Computed values

hcp Y (P63/mmc); PBE+D3; isotropic shear modulus: 27.1 GPa; tensile modulus (isotropic): 67.0 GPa; isotropic transverse contraction ratio: 0.236; elastic stiffness c11: 77.6 GPa; elastic stiffness c12: 24.4 GPa; elastic stiffness c13: 22.8 GPa [measured: shear modulus = 25.5 GPa (α), Young's modulus = 66.3 GPa (hcp, production-grade metal), Poisson's ratio = 0.243 (polycrystal, 295 K), C11 = 80.3 GPa (hexagonal, single crystal, 200 K), C12 = 28.5 GPa (hexagonal, single crystal, 298 K, adiabatic), C13 = 20 GPa (hexagonal, single crystal, 298 K)]